Computed values

Ge<sub>3</sub>C (P3m1, no. 156), -1.6% biaxial strain in the (0001) plane
functional: r²SCAN
remark: doubtful
mean carrier speed at the Fermi energy: 4.746 10⁵ m/s

Li7TaO6 (R3), -0.75% uniaxial strain along [1-100]
functional: PBEsol
V/N: 9 Å3/atom

SnSi3 (P-4m2), -1% biaxial strain in the (110) plane
functional: PBE
lowest zone-centre optic mode frequency (negative when imaginary): 94.78 cm^-1

GeSe, sheet, +0.75% biaxial strain in its plane
functional: PET-OMat-S (machine-learned potential)
remark: without LO-TO splitting
ω<sub>max</sub>(Γ): 233 cm^-1

YMn6Sn6 (P6/mmm, no. 191), lattice fixed to that of ZrMn6Sn6
functional: r²SCAN
largest local spin magnetic moment μ<sub>spin</sub>: 2.619 μ_B
expt.: unstrained YMn6Sn6 (P6/mmm): ordered moment 2.25 μB (for Mn, 2 K, neutron diffraction)

Mo4Se7Te (Pm), +4.5% biaxial strain in the (001) plane
functional: SevenNet-0+D3(BJ) (machine-learned potential)
strain-induced change in total energy: 47.82 meV/atom
mean biaxial stress (tension positive): 7.838 GPa

InAl2 (I4/mmm)
functional: LDA
formation energy per atom: 0.1 eV per atom

CdZn<sub>3</sub>Se<sub>4</sub> (P3m1, no. 156)
functional: r²SCAN
computed E<sub>g</sub> (direct): 1.457 eV
expt.: CdZn3Se4 (alloy, F-43m): band gap 2.46 eV (film, 15 K, photoluminescence)